Computed values

* Ca2O6Rb3Ta [C2/m, monoclinic]: PBEsol ΔSCF, scaled to measurement estimated energy of the first Ce³⁺ 4f–5d absorption band 2.32 eV
* Li4Bi3SbSe8 [R-3m]: r2SCAN+rVV10 calculated band gap 1.16 eV
* (11-20)-oriented Ga7Te10 surface [R32, rhombohedral]: r2SCAN+rVV10 semilocal EA 4.08 eV, semilocal IP 5.23 eV
* C2CaO6Zn [P-4n2, tetragonal]: r2SCAN density 3.12 g/cm³, energy relative to competing phases 22 meV per atom, cohesive energy Ec 5.56 eV per atom; vs experiment: C2CaO6Zn (minrecordite, dolomite type, R-3): density 3.45 g/cm³ (specific gravity)
* GeMgTe2 [R-3m, rhombohedral]: r2SCAN+rVV10 cell volume per atom 26.5 Å3/atom
* BaBi2Ga6Rh8 [P4/mmm, tetragonal]: r2SCAN K0 103 GPa
* ZnGa2SnN4 [I-42m], (112) surface: r2SCAN (remark: may be polar) surface energy σ 2.30 J/m²
* AgKLiS4Sb [P31, trigonal]: r2SCAN+rVV10 density 3.36 g/cm³, energy relative to competing phases 9 meV per atom, cohesive energy Ec 3.35 eV per atom
* AlCrO3 [C2/c, monoclinic]: HSE06 largest local moment 2.45 Bohr magnetons, μ0M 0.00 T, ferromagnetic stabilization energy relative to the lowest competing magnetic order -14 meV per magnetic atom
* ordered Sc2AgGa0.5Al0.5 [P4/mmm, tetragonal]: r2SCAN total magnetic moment per atom 0.00 μ_B/atom
* V2WRe4Al [I4/mmm], (213) surface: r2SCAN surface energy σ 3.58 J/m²
* (10-3)-oriented β-sulphur trioxide surface: r2SCAN surface energy σ 0.03 J/m²
* 15R-zinc sulphide, Br incorporated on the S sublattice: a hydrogen-like model (on r2SCAN's band mass) (remark: a hydrogen-like estimate) Br donor level below the conduction band minimum (HSE06) 0.04 eV, deepest defect level from the nearest band edge (HSE06) 0.04 eV
* AgCa7Cl4Cu6O12 [P1, triclinic]: r2SCAN+rVV10 largest local moment 0.49 Bohr magnetons, μ0M 0.02 T, abs((N_↑ − N_↓)/(N_↑ + N_↓)) at EF 28 %
* ZrPdAs [Pmmn]: r2SCAN formation energy per atom -1.00 eV per atom
* Cl48GdNaPb6Th8 [P-3, trigonal]: r2SCAN+rVV10 formation energy per atom -2.19 eV per atom
* Ag4Ca3F18Li2Mg3 [P4/mbm, tetragonal]: r2SCAN+rVV10 density 4.56 g/cm³, energy relative to competing phases 20 meV per atom, cohesive energy Ec 4.64 eV per atom
* Ag4O12Pt3Zn4 [R3m, rhombohedral]: HSE06 formation energy per atom -0.70 eV per atom
* Hg5Ga6O14 [Cmc21]: r2SCAN density 7.87 g/cm³, energy relative to competing phases 99 meV per atom, cohesive energy Ec 3.68 eV per atom
* Co3Ga3Zn2 [C2/m, monoclinic]: r2SCAN+rVV10 total magnetic moment per atom 0.00 μ_B/atom
* AsB5P4 [I-4m2, tetragonal]: r2SCAN+rVV10 density 3.50 g/cm³, energy relative to competing phases 13 meV per atom, cohesive energy Ec 5.28 eV per atom
* LaY3Hf2Ta2N10 [P1], (100) surface: r2SCAN surface energy σ 1.60 J/m²
* Co3Si [Fm-3m, cubic]: r2SCAN largest local moment 1.81 Bohr magnetons, μ0M 1.18 T, abs((N_↑ − N_↓)/(N_↑ + N_↓)) at EF 53 %, ferromagnetic stabilization energy relative to the lowest competing magnetic order 133 meV per magnetic atom
* Na6BiTaO8 [P2]: HSE06 calculated direct band gap 3.63 eV, density 5.38 g/cm³, energy relative to competing phases 10 meV per atom